Computed values

Calculations on AgBiS2 (P3m1) with rev-vdW-DF2 yield a calculated energy band gap of 1.31 eV. In the lab, AgBiS2 (alloy, Fm-3m) shows a band gap of 0.98 eV (295 K, UV-Vis-NIR absorption).
Calculations on RuRhGa<sub>2</sub> (Fm-3m) with WC yield a calculated energy band gap of 0.00 eV.
With DFT (r2SCAN), we obtain for high-temperature clinoenstatite (MgSiO<sub>3</sub>) (under biaxial strain of +1% in the (010) plane) a calculated energy band gap of 5.22 eV. In the lab, unstrained MgSiO3 (enstatite, Pbca) shows a band gap of 8.8 eV (300 K, normal-incidence specular reflectance).
Calculations on InGaSeTe (P-6m2) (+2.4% [11-20] uniaxial strain) with PBE+D3(BJ) yield a calculated energy band gap of 0.00 eV.
With DFT (LDA), we obtain for Sn<sub>3</sub>CdO<sub>4</sub> (C2/m) a calculated energy band gap of 0.47 eV.
With BLYP+D3, we obtain for InGaAs<sub>2</sub> (P3m1) (lattice parameters set to InGaSb<sub>2</sub> values) a calculated energy band gap of 0.00 eV. Measurements on Ga0.5In0.5As (alloy, F-43m) find a band gap of 0.72 eV (polycrystal, 300 K, direct, n = 5e16 to 2.5e18 cm-3, photoconductivity).
Calculations on LaLi<sub>2</sub>GaO<sub>4</sub> (C2/m) (at a pressure of 10 GPa) with PBE0@PBE yield a calculated energy band gap of 4.94 eV.
With WC, we obtain for Sc<sub>2</sub>O<sub>3</sub> (R3m) (+1.2% [11-20] uniaxial strain) a calculated energy band gap of 2.94 eV. Measurements on unstrained Sc2O3 (cubic, Ia-3) find a band gap of 6.0 eV.
With DFT (PBEsol), we obtain for beta-NaFeO2-type ZnGeN<sub>2</sub> (under +3% shear between [001] and [010]) a calculated energy band gap of 1.83 eV. Measurements on unstrained ZnGeN2 (Pna21) find a band gap of 3.2 eV (powder, diffuse reflectance at room temperature).
With PBE+D3, we obtain for In2GaAlO6 (P-6m2) a calculated energy band gap of 1.87 eV.
Calculations on CuP<sub>2</sub> (P2<sub>1</sub>/c) (under biaxial strain of -0.5% in the (010) plane) with GLLB-SC yield a calculated energy band gap of 1.49 eV. In experiments on unstrained CuP2 (P21/c), the band gap is 1.55 eV (optical absorption edge at room temperature).
Calculations on SnSSe (P3m1) (under biaxial strain of -1.6% in the (0001) plane) with PBE+D3(BJ) yield a calculated energy band gap of 0.29 eV. In the lab, SnSSe (alloy, P-3m1) shows a band gap of 1.59 eV (nanostructure, diffuse reflectance).
With SCAN, we obtain for HfZr<sub>4</sub>O<sub>10</sub> (I4/mmm) a calculated energy band gap of 3.92 eV.
With hybrid DFT (HSE06), we obtain for CdI2-type MgI<sub>2</sub> (+2% biaxial strain in (0001), no Poisson relaxation) a calculated energy band gap of 4.35 eV.
Calculations on AlYO<sub>3</sub> (P3m1) with HSEsol yield a calculated energy band gap of 4.49 eV.
With GW (G0W0 from PBE), we obtain for AlN (+0.5% [1-100] uniaxial strain) a calculated energy band gap of 5.61 eV. As measured, unstrained AlN (2H, P63mc) has a band gap of 6.2 eV (300 K).